Computed values

Formula; Space group; System; Theory; Remark; Result; measured
orthorhombic nickel digermanide; Cmce; +1% equibiaxial strain in (001); r2SCAN meta-GGA; -; calculated band gap 0.0 eV; -
monoclinic ordered In0.25Ga0.25Al0.5Sb; Cm; -; PET-MAD-S 1.6 (machine-learned potential); -; volume 31 Å³ per atom; -
orthorhombic ordered Si0.5Ge0.5; Imm2; -2.25% equibiaxial strain in (100); PET-OMAD-S (machine-learned potential); -; lowest optical phonon at the zone centre (negative if imaginary) 91.56 cm⁻¹; -
monoclinic ordered Hg0.125Cd0.875S0.75Se0.25; Cm; -; DFT (PBE); -; "density 5.136 g/cm³; mean distance to the nearest neighbour 2.582 Å; lattice constant a 28.64 Å; lattice constant b 4.248 Å; lattice constant c 7.356 Å; β of the conventional cell 104.9 °"; -
cubic Zr3Cu; Pm-3m; under uniaxial strain of -0.5% in the [111] direction; DFT (PBEsol); -; volume 19 Å³ per atom; -
orthorhombic gold(III) oxide; Fdd2; -; PBEsol+D3; -; calculated smallest direct gap 1.147 eV; -
monoclinic TiPt7Si5Ge3; Pm; under uniaxial strain of +1.5% in the [100] direction; DFT (PBE); -; density of states within about 0.4 eV of the Fermi level 0.408 states/eV per atom; -
Rh3Pb2Te2; R-3m; -; r2SCAN meta-GGA; without LO-TO splitting; top optical phonon 241 cm⁻¹; -
ScTiIr6B; F-43m; -; MACE-MPA-0 (machine-learned potential); without LO-TO splitting; top optical phonon 678 cm⁻¹; -
orthorhombic calcium carbonate; Pnma; -; r2SCAN meta-GGA; -; volume 12 Å³ per atom; volume = 11.35 Å³/atom (diffraction)
cubic RuMo2Al; Fm-3m; lattice fixed to that of RuCo2Al; DFT (PBE); -; "density of states within about 0.2 eV of the Fermi level 0.950 states/eV per atom; mean Fermi velocity 4.344 10⁵ m/s"; -
monoclinic ordered Ge0.25Si0.75O2; C2; under 8 GPa; DFT (PBEsol); -; "lattice constant a 6.561 Å; lattice constant b 6.530 Å; lattice constant c 6.288 Å; density 3.512 g/cm³; mean distance to the nearest neighbour 1.629 Å; shortest distance from Si to its first shell of neighbours 1.614 Å"; -
cubic Sc2Ti2O7; Fd-3m; lattice fixed to that of Yb2Ti2O7; DFT (PBEsol); doubtful; hole mass (harmonic mean over directions) 1.072 m_e; -
TaV2WSi4; Pmmm; at 4 GPa; DFT (PBE); -; density of states within about 0.2 eV of the Fermi level 0.622 states/eV per atom; -
SbTaS4; P-6m2; -; r²SCAN+rVV10; -; calculated band gap 0.0 eV; -
cubic ordered Ba0.5Sr0.5Ti0.5Zr0.5O3; F-43m; -1.6% equibiaxial strain in (001); DFT (PBEsol); -; mean electron mass 0.57 electron masses; -